DFT-PBE run on MoO3, sheet, -1.5% biaxial strain in its plane finished: computed VBM–CBM gap = 1.62 eV
PBE+D3(BJ) run on ordered W0.5Mo0.5S2 (R3m), uniaxial strain ∥ [11-20]: +1% finished: hole effective mass mh* harmonically averaged over directions = 0.640 m₀, strain energy per atom = 1.098 meV atom⁻¹, axial stress under uniaxial loading (tensile positive) = 2.161 GPa
DFT-PBEsol run on lead pyrophosphate (P21/c) finished: d_min(P–first shell) = 1.518 angstrom, longest center-to-vertex distance in the P coordination polyhedron = 1.595 angstrom
DFT-PBEsol run on cubic perovskite calcium zirconate finished: average volume per atom = 13.8 Å³ per atom; vs expt.: volume = 12.99 Å³/atom (diffraction)
rev-vdW-DF2 run on PbSnS2 (P3m1), in the PbZnS2 lattice finished: DOS within ~0.2 eV of EF = 0.373 states/eV per atom, ⟨vF⟩ = 3.848 10⁵ m/s
DFT-PBE run on 4H-SiC (P63mc), +3% uniaxial strain along [0001] finished: lowest optical-branch frequency at the BZ center (negative for an imaginary mode) = 189.6 1/cm, mean high-frequency relative permittivity = 7.230, n∞ (orientational average) = 2.689, birefringence (ne − no) = 0.108; vs expt.: SiC (4-layer polytype, P63mc): size of the birefringence = 0.0543 (doped, at 584 nm, interference fringes in a prism); unstrained SiC (4H, P63mc): electronic permittivity = 6.78 (along c), refractive index = 2.64 (at 600 nm)
DFT (LDA) run on CuSbBr4 (P2/m), at p = 2 GPa finished: lattice parameter a = 6.038 angstrom, b-axis lattice constant = 3.799 angstrom, cell length c = 6.542 angstrom, crystallographic density Dx = 5.595 g/cm³, mean nearest-neighbor separation = 2.575 angstrom, d_min(Cu–first shell) = 2.516 angstrom
DFT-PBEsol run on MnFeCo2 (P4mm) (remark: doubtful) finished: total magnetic moment per atom = 0.63 μB/atom
DFT-r2SCAN run on InBiGaAlSb4 (Aem2) finished: DOS within ~0.4 eV of EF = 0.197 states/eV per atom
PET-MAD-S 1.6+D3(BJ) (machine-learned potential) run on HfSnS4 (P2/m) finished: average volume per atom = 22.7 Å³ per atom
DFT-PBEsol run on palladium (Fm-3m) finished: C44 = 77.15 GPa; vs expt.: C44 = 71.73 GPa (fcc, single crystal, 300 K, adiabatic)
HSE06@PBE run on tetragonal BaO2 (I4/mmm) finished: computed direct gap Eg,dir = 3.895 eV
rSCAN run on wurtzite InSb (P63mc), +3.6% biaxial strain in the (11-20) plane finished: computed VBM–CBM gap = 0.00 eV; vs expt.: unstrained InSb (zincblende, F-43m): band gap = 0.18 eV (298 K)
rigid-ion Morse (force field) run on GeSi2O6 (C222), uniaxial [100] strain of +1%, laterally clamped finished: strain energy per atom = 0.864 meV atom⁻¹, axial stress under uniaxial loading (tensile positive) = 1.853 GPa
HSE06@PBE run on YInAl2N4 (Cm), in the YInGa2N4 lattice finished: computed VBM–CBM gap = 2.31 eV
DFT-PBE run on Pt2Ga (P-62m) finished: DOS within ~0.2 eV of EF = 0.479 states/eV per atom
revPBE run on VGeSi (F222), under biaxial strain of +0.8% in the (010) plane finished: DOS within ~0.2 eV of EF = 0.645 states/eV per atom
DFT-PBE run on Fe7Co6Ni (P2/m), under biaxial strain of -1% in the (001) plane finished: computed VBM–CBM gap = 0.00 eV
revPBE run on NaLiCr2F8 (Immm) finished: total magnetic moment per atom = 0.50 μB/atom
DFT-PBEsol run on W2F5 (P4/mmm) finished: average volume per atom = 17.6 Å³ per atom
MACE-MPA-0+D3(BJ) (machine-learned potential) run on zirconium disulfide (P21/c), under biaxial strain of +2.4% in the (001) plane finished: average volume per atom = 19.8 Å³ per atom
PBE+D3 run on Ba3SSe2 (P-6m2) finished: lowest optical-branch frequency at the BZ center (negative for an imaginary mode) = 32.10 1/cm
rSCAN run on Ga3Al3P5As (P3m1), +1% biaxial strain in the (0001) plane, other dimensions held finished: hole effective mass mh* harmonically averaged over directions = 0.357 m₀
SCAN run on BeZn3S4 (P3m1) finished: hole effective mass mh* harmonically averaged over directions = 0.526 m₀